DFT results

Q: What does SCAN give for Pd4GeTi (space group P-6m2) (at 3 GPa)?
A: The calculated band gap is 0.00 eV.

Q: What does PBE+D3(BJ) give for Mo3ReS5Se3 (space group Pm, monoclinic) ((001) biaxial strain, ε_∥ = +1.5%, ε_⊥ = 0)?
A: The calculated band gap is 0.00 eV.

Task: estimate the DFT-r2SCAN result for Nb3Al3C5 (space group P6_3/mmc, hexagonal).
Answer: calculated band gap 0.00 eV

Task: estimate the DFT-PBEsol result for TiMoGeSi3 (space group C2, monoclinic) ((001) plane strained biaxially by -2.25%).
Answer: calculated band gap 0.00 eV

Q: What does DFT-r2SCAN give for Pb2SnTiS6 (space group Amm2, orthorhombic)?
A: The calculated band gap is 1.32 eV.

Q: What does WC give for PtNiSi2 (space group Pmc2_1, orthorhombic) (uniaxial strain ∥ [010]: +2%, transverse dimensions constant)?
A: The calculated band gap is 0.00 eV.

Task: estimate the DFT-HSE06 result for ordered Hf0.25Zr0.25Ti0.5O2 (space group Cmm2, orthorhombic) ([100] axis strained uniaxially by +1%).
Answer: calculated band gap 3.89 eV

Task: estimate the DFT-r2SCAN result for ordered Ge0.75Si0.25 (space group P-4m2, tetragonal) ((100) plane strained biaxially by -2%).
Answer: calculated band gap 0.40 eV

Task: estimate the PBE+D3(BJ) result for As8Te9 (space group R-3m, rhombohedral) ((0001) plane strained biaxially by -1.5%).
Answer: calculated band gap 0.00 eV

Task: estimate the optB88-vdW result for NbCd (space group Pmma, orthorhombic) ((001) plane strained biaxially by -0.5%).
Answer: calculated band gap 0.00 eV

Task: estimate the HSE06@PBE result for SnWO5 (space group Pc, monoclinic).
Answer: calculated band gap 2.53 eV

Q: What does DFT-PBE give for yttrium tantalate (space group P-4m2, tetragonal)?
A: The calculated band gap is 2.42 eV.
In the lab, YTaO4 (phase not stated) shows an optical gap of 5.1 eV (undoped, absorption and luminescence spectra).

Q: What does HSEsol give for baddeleyite titanium dioxide?
A: The calculated band gap is 3.82 eV.
In experiments on TiO2 (phase not stated), the band gap is 3.0 eV (bulk).

Task: estimate the PBEsol+D3 result for Mg4Zn3O7 (space group R3m, rhombohedral).
Answer: calculated band gap 2.26 eV

Q: What does GLLB-SC give for ordered Sn0.75Si0.25O2 (space group Cmmm, orthorhombic) ((100) plane strained biaxially by +3%)?
A: The calculated band gap is 2.51 eV.

Task: estimate the DFT-HSE06 result for ordered In0.8Al0.2P (space group I-4, tetragonal).
Answer: calculated band gap 1.72 eV
Experimentally, In0.8Al0.2P (P63mc) has a band gap of 1.8 eV (nanostructure, 300 K, broad cathodoluminescence peak assigned to the shell).